DFT-PBEsol run on CaAu3 (space group I4/mmm) finished: enthalpy of formation = -0.53 eV/atom
PBE0@PBE run on β-tridymite SiO2 (space group P63/mmc), uniaxially strained by +2.4% along [11-20] finished: calculated direct band gap = 7.911 eV; vs lab value: unstrained SiO2 (P42/mnm): optical gap = 8.75 eV (single crystal, 290 K, optical absorption threshold)
GFN1-xTB (tight binding) run on ordered W0.25Mo0.75S2 (space group Cm), uniaxially strained by +2% along [010] (remark: doubtful: it relaxed to a cell whose proportions differ from the given one's by over 8%) finished: energy relative to the unstrained structure = 3.178 meV atom⁻¹, stress along the uniaxial loading direction (positive for tension) = 2.849 GPa
revPBE run on alpha-MnS (space group Fm-3m), at 6 GPa (remark: not the ground state; doubtful) finished: net magnetic moment μ = 2.19 μB/atom
DFT-PBEsol run on Hf (space group Fm-3m) finished: DOS within ~0.2 eV of E_F = 1.425 states/eV per atom, average band velocity magnitude at E_F = 4.781 10⁵ m/s, VRH shear modulus G = 47.50 GPa, E_VRH = 124.5 GPa, elastic constant C11 = 148.0 GPa, elastic constant C12 = 90.27 GPa; vs lab value: Hf (P63/mmc): shear modulus = 54.7 GPa (298 K, ultrasonic interferometry); Hf (hcp, P63/mmc): Young's modulus = 138 GPa
r²SCAN+D3(BJ) run on beta-GeBr4, (001) biaxial strain, ε = +4.5% finished: calculated electronic band gap = 3.38 eV
DFT-PBE run on Cs4BiTaF12 (space group P-3m1) finished: mean atomic volume = 23.7 A^3/atom
vdW-DF-cx run on Ba3ZrSn2O9 (space group P4/mmm) finished: enthalpy of formation = -2.91 eV/atom